| Formula | Space group | Case | Functional | Remark | Result | lab value |
|---|---|---|---|---|---|---|
| Mg₂Cd₃S₄Se | Imm2, no. 44 | on the lattice of Mg2Zn3S4Se | DFT-HSE06 | - | calculated smallest direct gap 3.158 eV | - |
| Ba₂GaTaO₆ | Fm-3m, no. 225 | - | DD-r2SCANH | - | calculated smallest direct gap 6.379 eV | - |
| CsMgAgS₂ | Cmme, no. 67 | +3% biaxial strain in the (010) plane, other dimensions held | DFT-HSE06 | - | calculated smallest direct gap 3.330 eV; energy relative to the unstrained cell 7.690 meV/atom; mean in-plane stress, positive in tension 1.351 GPa | - |
| BeCdSe₂ | Cm, no. 8 | at 1 GPa | GLLB-SC | - | calculated smallest direct gap 2.723 eV | - |
| Ga₂AlB₃N₂P₄ | Cm, no. 8 | -0.75% biaxial strain in the (001) plane | DFT-HSE06 | - | calculated smallest direct gap 1.000 eV; energy relative to the unstrained cell 1.397 meV/atom; mean in-plane stress, positive in tension -2.300 GPa | - |
| NaInO₂ | P6₃/mmc, no. 194 | on the lattice of NaYO2 | DD-PBE0+SOC | - | calculated smallest direct gap 3.772 eV | unstrained NaInO2 (R-3m): band gap = 3.9 eV (powder) |
| InGaAl₂P₄ | Amm2, no. 38 | +1% biaxial strain in the (001) plane | HSEsol | - | calculated smallest direct gap 2.088 eV | - |
| TiSnGe₂O₈ | Imm2, no. 44 | - | HSEsol | - | calculated smallest direct gap 3.394 eV | - |
| BaGaPO | P3m1, no. 156 | - | B1WC | - | calculated smallest direct gap 2.490 eV | - |
| BAsO₄ | F-43m, no. 216 | on the lattice of BNbO4 | HISS+SOC | - | calculated smallest direct gap 4.704 eV | - |
| GaAl2N3 | P4/nmm | at 20 GPa | MGGAC | - | calculated smallest direct gap 4.247 eV | GaAl2N3 (alloy, P63mc): band gap = 4.87 eV (film, optical transmittance and reflectance) |
| Cd4Zn2Se2Te3S | P1 | +1% biaxial strain in the (100) plane | DD-r2SCANH | - | calculated smallest direct gap 1.821 eV | - |
| YAgSn2S4 | P2/m | +2% uniaxial strain along [001] | DD-r2SCANH | - | calculated smallest direct gap 1.502 eV | - |
| In₂O₃ | Pbcn, no. 60 | +0.75% uniaxial strain along [010] | DFT (LDA) | - | calculated smallest direct gap 0.811 eV | unstrained In2O3 (cubic, Ia-3): band gap = 2.8 eV |
| InGaSb₂O₈ | P-1, no. 2 | - | TPSSh | - | calculated smallest direct gap 2.157 eV | - |
| SnO₂ | Ima2, no. 46 | - | DFT-r2SCAN | - | calculated smallest direct gap 2.995 eV | SnO2 (rutile, P42/mnm): band gap = 3.8 eV (powder, UV-vis-NIR diffuse reflectance) |
| In4GaN5 | C2/m | - | HISS | - | calculated smallest direct gap 2.456 eV | Ga0.2In0.8N (alloy, P63mc): band gap = 0.98 eV (film, 10 K, photoluminescence) |
| LuInV2O8 | I-4 | - | DFT-HSE06 | - | calculated smallest direct gap 3.685 eV | - |
| PbSi₄O₉ | C2, no. 5 | - | DSH | - | calculated smallest direct gap 6.515 eV | - |
| CsCl₂ | I4/mmm, no. 139 | - | DFT-PBEsol | - | calculated smallest direct gap 2.554 eV | - |
| CdN6 | C2 | -1.2% uniaxial strain along [100] | DFT-HSE06 | - | calculated smallest direct gap 3.618 eV | - |
| Cu₂AlBS₄ | I-4, no. 82 | - | DFT-HSE06 | - | calculated smallest direct gap 3.024 eV | - |
| SrMg3S4 | P4/mmm | - | DFT-HSE06 | - | calculated smallest direct gap 3.262 eV | - |
| CaPdAs2O6 | R3 | - | DFT (LDA) | doubtful: the cell may not be fully relaxed | calculated smallest direct gap 1.030 eV | - |